Computed values

Formula & Space group & System & lab value & Method & Remark & Result \\
\hline
ErAlB2O6 & R-3 & - & - & PBEsol & - & cell volume per atom 9.7 Å³/atom \\
orthorhombic HfZr2TiS8 & C222, orthorhombic & - & - & MACE-MPA-0 (machine-learned potential) & - & cell volume per atom 23.0 Å³/atom \\
tetragonal HgAl2O4 & P-42m, tetragonal & - & - & PBEsol & doubtful & hole eff. mass (directional harmonic avg.) 3.698 m_0 \\
monoclinic MnRh2Pt6 & C2/m, monoclinic & - & - & HISS & not the ground state & magnetic moment per atom 1.07 μB/atom \\
monoclinic CsTaSb2O8 & C2/m, monoclinic & on the lattice of CsTaAs2O8 & - & r2SCAN & - & median optical transition energy E_med 8.267 eV \\
Hf2SiPTe2 & P-4m2 & - & - & rVV10 & - & density of states N(E) averaged over approximately EF ± 0.2 eV 0.224 states/eV per atom \\
orthorhombic AgNiAl2 & Pmma, orthorhombic & - & - & r2SCAN+rVV10 & - & density of states N(E) averaged over approximately EF ± 0.2 eV 0.298 states/eV per atom \\
cubic NbPt2 & Fd-3m, cubic & - & - & HSE06 & - & lowest ω_opt(Γ) (< 0 if imaginary) -69.04 cm-1 \\
Hf5Ga6 & Cmmm & - & - & r2SCAN & - & ρ 10.94 g/cm3; average nearest-neighbor distance 2.581 angstrom; a-axis length 3.825 angstrom; lattice parameter b 27.37 angstrom; c lattice constant 3.802 angstrom; average distance from the Hf site to the atoms in its nearest-neighbour shell 3.129 angstrom \\
rhombohedral PbSnO3 & R-3, rhombohedral & - & PbSnO3 (Fd-3m): volume = 15.39 Å³/atom (diffraction) & HSE06 & doubtful: it relaxed to a cell whose proportions differ from the given one's by over 8% & cell volume per atom 18.7 Å³/atom \\
β-Ca3N2 & - & - & - & PET-MAD-S 1.6 (machine-learned potential) & - & G_VRH 38.43 GPa; modulus of elasticity (Hill average) 98.49 GPa; single-crystal elastic constant C11 131.3 GPa; single-crystal elastic constant C12 60.07 GPa; single-crystal elastic constant C13 43.96 GPa; single-crystal elastic constant C33 119.8 GPa \\
PuBi & Fm-3m & - & - & LDA & - & cell volume per atom 30.3 Å³/atom \\
orthorhombic Pt5Ni & Cmmm, orthorhombic & - & - & PET-OMat-S (machine-learned potential) & - & cell volume per atom 14.9 Å³/atom \\
orthorhombic MnCo2B4 & Immm, orthorhombic & spins up-up-down-down & - & LDA & - & cell volume per atom 7.3 Å³/atom \\
trigonal InGa7Se5S3 & P3m1, trigonal & - & - & mTASK & - & theoretical Eg 2.43 eV \\
Co2BC3 & Fmmm & - & - & PBEsol & - & density of states N(E) averaged over approximately EF ± 0.4 eV 0.683 states/eV per atom; G_VRH 133.6 GPa; modulus of elasticity (Hill average) 342.4 GPa; isotropic Poisson ratio (VRH) 0.281; longitudinal sound speed in the polycrystalline material 8.561 km/s; transverse sound velocity vt of the polycrystalline aggregate 4.726 km/s \\
orthorhombic MgIn2SiSn2 & Ibam, orthorhombic & - & - & optB88-vdW & doubtful: it includes the strain energy of another functional's geometry & heat of formation 0.12 eV atom⁻¹ \\
CsCl-type PuTe & - & - & - & PBEsol & - & Debye temperature from elastic constants 205.9 K \\
orthorhombic FeCo6Pd & Pmm2, orthorhombic & - & - & MACE-MPA-0 (machine-learned potential) & - & heat of formation 0.04 eV atom⁻¹ \\
C40 TaSi2 & - & - & - & v2-sregTM & - & density of states N(E) averaged over approximately EF ± 0.2 eV 0.348 states/eV per atom \\
Ge4Sb2S7 & R-3m & - & - & rev-vdW-DF2 & - & cell volume per atom 21.6 Å³/atom \\
rhombohedral RbK2Cu3P2 & R-3m, rhombohedral & - & - & r2SCAN & - & Debye temperature from elastic constants 234.2 K \\
rhombohedral SrNiF6 & R-3, rhombohedral & - & - & M06-SX & - & theoretical Eg 5.21 eV \\
MnS2 & P42/mnm & - & - & HSE06 & - & magnetic moment per atom 0.00 μB/atom \\
BaBi2ZrO6 & R3 & - & - & HSE06 & - & theoretical smallest valence-to-conduction band gap at the same k-point 4.227 eV \\
beta-PdCu & - & - & - & PET-OMAD-S (machine-learned potential) & - & G_VRH 47.60 GPa; modulus of elasticity (Hill average) 130.5 GPa; single-crystal elastic constant C11 184.9 GPa; single-crystal elastic constant C12 159.4 GPa; single-crystal elastic constant C44 105.3 GPa; isotropic Poisson ratio (VRH) 0.370 \\
monoclinic HfSn2S2Se4 & Cm, monoclinic & - & - & optPBE-vdW & - & theoretical smallest valence-to-conduction band gap at the same k-point 0.949 eV \\
RbHg2ScTe4 & I222 & - & - & PET-OMAD-S+D3(BJ) (machine-learned potential) & - & lowest ω_opt(Γ) (< 0 if imaginary) 12.24 cm-1 \\
Pd4Ni & I4/mmm & - & - & PBEsol & - & magnetic moment per atom 0.38 μB/atom \\
orthorhombic MgAl2O4 & Cmcm, orthorhombic & - & - & HSE06 & - & theoretical Eg 7.15 eV \\
triclinic SrLa2Al2Ge4 & P-1, triclinic & P-1 order & - & PET-MAD-S 1.6 (machine-learned potential) & - & heat of formation -0.69 eV atom⁻¹ \\
monoclinic GaAs5 & Cc, monoclinic & - & - & r2SCAN-L & doubtful: it includes the strain energy of another functional's geometry & heat of formation 0.03 eV atom⁻¹ \\